{"formula": "Eu₂As₂O₇", "sg": "P1", "xc": "r2SCAN meta-GGA", "V/N [Å³ per atom]": 14.1}
{"formula": "Al₂Zn₂YCa", "sg": "P3̄m1", "xc": "r2SCAN meta-GGA", "V/N [Å³ per atom]": 21.5}
{"formula": "PuHgKS₃", "sg": "Cmcm", "xc": "r2SCAN+rVV10", "V/N [Å³ per atom]": 26.2}
{"formula": "Au₃Pd₆V", "sg": "P2₁/m", "xc": "r2SCAN meta-GGA", "V/N [Å³ per atom]": 15.6}
{"formula": "RuTmF₇", "sg": "P2₁/m", "xc": "r2SCAN meta-GGA", "V/N [Å³ per atom]": 14.1}
{"formula": "Ba3InGa", "sg": "Cmcm", "xc": "r2SCAN+rVV10", "V/N [Å³ per atom]": 41.6}
{"formula": "Bi₂Pt", "sg": "Pnnm", "xc": "r2SCAN+rVV10", "V/N [Å³ per atom]": 26.5, "experiment": "Bi2Pt (Pa-3): volume 25.09 Å³/atom (diffraction)"}
{"formula": "(H3O)Cl·5H2O", "sg": "Pbcm", "xc": "r2SCAN+rVV10", "V/N [Å³ per atom]": 8.5}
{"formula": "CsBCl3", "sg": "Pnnm", "xc": "r2SCAN+rVV10", "V/N [Å³ per atom]": 26.6}
{"formula": "IrLu₂LiO₆", "sg": "P2₁/c", "xc": "r2SCAN meta-GGA", "V/N [Å³ per atom]": 10.9}
{"formula": "Zn₅Sr₂Ge₃", "sg": "P4mm", "xc": "r2SCAN meta-GGA", "V/N [Å³ per atom]": 19.9}
{"formula": "Zn₂NaRbSb₂", "sg": "P3̄m1", "xc": "r2SCAN+rVV10", "V/N [Å³ per atom]": 28.7}
{"formula": "Bi₂Pt₃Se₂", "sg": "I2₁3", "xc": "r2SCAN meta-GGA", "V/N [Å³ per atom]": 22.8}
{"formula": "TlMn(CO3)2", "sg": "P-1", "xc": "r2SCAN+U", "V/N [Å³ per atom]": 13.0}
{"formula": "NpCe₂N₂Se₂", "sg": "C2/m", "xc": "r2SCAN meta-GGA", "V/N [Å³ per atom]": 21.8}
{"formula": "SnAl₄S₇", "sg": "Pmn2₁", "xc": "r2SCAN meta-GGA", "V/N [Å³ per atom]": 23.9}